formula & symmetry & system & theory & remark & result & experiment \\
\hline
chalcopyrite CdGeAs2 & I-42d & - & HSE06+D3 & - & B$_0$ 70 GPa & bulk modulus 70 GPa \\
Heusler Cu$_2$NiSn & - & - & OFR2 & - & lattice parameter a 5.971 Å & a = 5.92 Å (Cu2AlMn type (L21)) \\
smithsonite (ZnCO$_3$) & - & - & rev-vdW-DF2 & - & formation energy from the elements -1.52 eV per atom & formation enthalpy -812.78 kJ/mol (298.15 K) \\
cubic KMnF$_3$ & - & - & HSEsol & - & polycrystalline shear modulus G 32.0 GPa; polycrystalline Young's modulus E 83.8 GPa; effective isotropic Poisson ratio 0.307; elastic stiffness constant C$_{11}$ 132 GPa; elastic stiffness constant C$_{12}$ 42.5 GPa; elastic stiffness constant C$_{13}$ 42.5 GPa & shear modulus 30.96 GPa (perovskite, single crystal, 298 K, Hill average of single-crystal constants, ultrasonic pulse), Poisson's ratio 0.294 (perovskite, single crystal, 298 K, Hill average of single-crystal constants, ultrasonic pulse), C11 114.6 GPa (perovskite, single crystal, 298 K, Brillouin light scattering), C12 40.5 GPa (perovskite, single crystal, 298 K, Brillouin light scattering) \\
kesterite Cu$_2$ZnGeSe$_4$ & - & single point on the r2SCAN geometry & LC-ωPBE & - & computed E$_g$^dir 5.49 eV & band gap 1.38 eV (powder, diffuse reflectance) \\
MgO & Fm-3m & on the r2SCAN structure & mBJ & - & computed bandgap energy 7.15 eV & band gap 7.7 eV (direct, optical) \\
wolframite-type MnMoO$_4$ & P2/c & - & RPBE & - & formation energy from the elements -1.73 eV per atom & MnMoO4 (C2/m): formation enthalpy -1190 kJ/mol (298 K, thermochemical tables) \\
CaF$_2$ & Fm-3m & - & r2SCAN+D4 & - & B$_0$ 91 GPa & bulk modulus 86 GPa (from measured single-crystal elastic constants) \\
rock-salt NbC & - & - & LDA & - & B$_0$ 335 GPa & bulk modulus 307 GPa (initial value from lattice parameter compression, shock-based marker pressure scale, high-pressure X-ray diffraction) \\
Ba$_3$InS$_4$Cl & I4/mcm & - & r2SCAN & - & atomic volume 28.5 Å3/atom & volume 27.93 Å³/atom (296 K, diffraction) \\
Sb$_2$O$_3$ & Fd-3m & - & SCAN & - & atomic volume 17.8 Å3/atom & volume 17.17 Å³/atom (diffraction) \\
Tl$_4$Ta$_2$S$_{11}$ & P-1 & - & r2SCAN & - & computed E$_g$^dir 1.74 eV & - \\
Bi$_4$Si$_3$O$_{12}$ & I-43d & - & r2SCAN+rVV10 & - & E$_{coh}$ 5.32 eV per atom & - \\
Li$_2$SO$_4$·H$_2$O & P2$_1$ & - & PBE & of the electrons alone, at long wavelengths & optical index n 1.49; birefringence δ 0.0324 & refractive index 1.477 (powder, at 589 nm, middle principal value, grain immersion in white light), size of the birefringence 0.024 (single crystal, at 1064 nm) \\
spherocobaltite (CoCO$_3$) & - & - & B3LYP & - & B$_0$ 121 GPa & bulk modulus 125 GPa (calcite structure, powder, 300 K, high-pressure energy-dispersive XRD) \\
B33 ZrPd & - & single point on the r2SCAN geometry & RPA & - & E$_{coh}$ 5.43 eV per atom & - \\